First-principles data

Ni6BSi2 (P-62m); MACE-MPA-0 (machine-learned potential); mean atomic volume 10.3 Å³ per atom [measured: volume 10.38 Å³/atom (diffraction)]
Ti2MnCo (P4/mmm); DFT (PBEsol); mean atomic volume 12.6 Å³ per atom
YInGa2N4 (Pmmm); PET-MAD-S 1.6 (machine-learned potential); mean atomic volume 11.7 Å³ per atom
K2AgCrF6 (Fm-3m); SevenNet-0 (machine-learned potential); mean atomic volume 16.6 Å³ per atom